Simulation summary

[optB86b-vdW] La3Y (No. 194), (0001) facet, slab thickness = 12.0 Å: electronic density of states near the Fermi level (within about 0.2 eV) = 2.100 states/eV per atom
[PBEsol] AlAs2Ga2Sb (No. 31), germanium substituting for antimony, 1 of 4 replaced: theoretical largest energy gap near the Fermi level = 0.236 eV, theoretical highest occupied to lowest unoccupied eigenvalue gap = 0.000 eV
[PBEsol] Si2Zr (No. 63), (001) facet, slab thickness = 7.3 Å: WF = 4.3 eV [measured: Si2Zr (Cmcm): work function = 3.8 eV (298 K)]
[PBE] beta-Sn, (001) facet, slab thickness = 8.9 Å: avg. NN distance r_NN = 3.021 Å, height difference between the highest and lowest nuclei in the film = 6.316 Å, shortest interatomic distance = 2.962 Å
[PBEsol] ordered Pb3Sn2Se0.5S1.5Te3 (No. 5): atomic volume = 30 Å³ per atom
[PBEsol] MoS2, sheet: ionization potential = 5.9 eV
[PBE] RuNiSi4 (C2/m), (100) surface, 18.6 Å film: WF = 5.0 eV
[r2SCAN] In5P2Sb3 (Imm2), (100) surface, 4.4 Å film: ionization potential = 5.2 eV
[LDA] As3GaIn5N3 (No. 157): formation energy = 0.0 eV per atom
[WC] ordered Hf0.25Zr0.25Ti0.5S2 (No. 3): formation energy = -1.5 eV per atom
[CHGNet 0.3.0 (machine-learned potential)] Hf (No. 225): atomic volume = 22 Å³ per atom [measured: Hf (P63/mmc): volume = 22.35 Å³/atom (diffraction)]
[PBEsol] Co2Fe (No. 164), (0001) facet, slab thickness = 12.1 Å: total magnetic moment per atom = 1.9 Bohr magnetons per atom
[WC] NbO4Y (No. 13), (001) facet, slab thickness = 10.5 Å (remark: doubtful: it includes the strain energy of another functional's geometry): surface energy γ = 1.0 J/m2
[PBEsol] ordered Hf0.5Zr0.5O2 (No. 11), (010) facet, slab thickness = 5.4 Å: avg. NN distance r_NN = 2.066 Å, height difference between the highest and lowest nuclei in the film = 4.614 Å, shortest interatomic distance = 2.013 Å
[r²SCAN+SOC] rock-salt NZr (No. 225), (001) facet, slab thickness = 18.2 Å: electronic density of states near the Fermi level (within about 0.2 eV) = 0.311 states/eV per atom
[PBEsol] CCsNO (No. 62), (100) facet, slab thickness = 3.9 Å: ionization potential = 5.9 eV
[AM05] Ag3Au (No. 65), neutral nitrogen in an interstitial position, 32-atom simulation cell (remark: doubtful): electronic density of states near the Fermi level (within about 0.4 eV) = 0.292 states/eV per atom
[PBEsol] GaTa4Se8 (F-43m), (001) surface, 5.2 Å film: avg. NN distance r_NN = 2.519 Å, height difference between the highest and lowest nuclei in the film = 3.424 Å, shortest interatomic distance = 2.467 Å
[HSE06@PBE] BN (No. 187), sheet, 2-layer (remark: doubtful): ionization potential = 6.7 eV
[LDA] ordered In0.5Ga0.5S (No. 186), lead substituting for indium, 1 of 8 replaced: theoretical largest energy gap near the Fermi level = 0.236 eV, theoretical highest occupied to lowest unoccupied eigenvalue gap = 0.000 eV
[MEAM (force field)] Pt2Mo-type VNi2 (Immm), (010) surface, 7.0 Å film: surface energy γ = 2.5 J/m2
[PBEsol] AsTa (No. 109), (110) facet, slab thickness = 6.1 Å: surface energy γ = 2.1 J/m2
[MACE-MPA-0 (machine-learned potential)] FeNbO4 (No. 65) (remark: not the ground state): lowest q = 0 optical phonon frequency ν_opt (minus sign if imaginary) = -105.0 1/cm
[HSEsol] FeS2, (001) film, thickness: approx. 8 Å: electron affinity = 3.8 eV
[LDA] S2Zr (No. 186), sheet, 3-layer (remark: doubtful): electron affinity = 5.6 eV
[PBEsol] ordered Mg0.375Cd0.125Zn0.5O (No. 156): directional harmonic mean hole mass ⟨1/m_h*⟩⁻¹ = 0.621 m₀, excess enthalpy over a mechanical mixture of P3m1 CdZnO2 and P3m1 MgZnO2 = -1.491 meV/atom
[PBE] In4Ga2As5Sb (P3m1): formation energy = -0.2 eV per atom
[LDA] SSeTi (No. 186), sheet, 4-layer (remark: doubtful): electron affinity = 6.1 eV
[PBE] θ-NTa, (11-20) facet, slab thickness = 10.3 Å: avg. NN distance r_NN = 2.172 Å, height difference between the highest and lowest nuclei in the film = 8.670 Å, shortest interatomic distance = 2.062 Å
[LDA] GeN4Si2 (No. 11), (010) facet, slab thickness = 5.9 Å: ionization potential = 6.4 eV
[LDA] InN3Sc2 (No. 164), magnesium substituting for indium, +3% biaxial strain in the (0001) plane (cubic {111}), 1 in 4 substituted: lattice parameter a = 3.287 Å, c lattice constant = 7.505 Å, ⟨d⟩ from the doped site to its 6 NNs = 2.303 Å, volumetric strain based on volume per atom = -0.829 %
[PBEsol+D3] AlGa5N6 (No. 157), (10-10) facet, slab thickness = 14.4 Å: ionization potential = 5.9 eV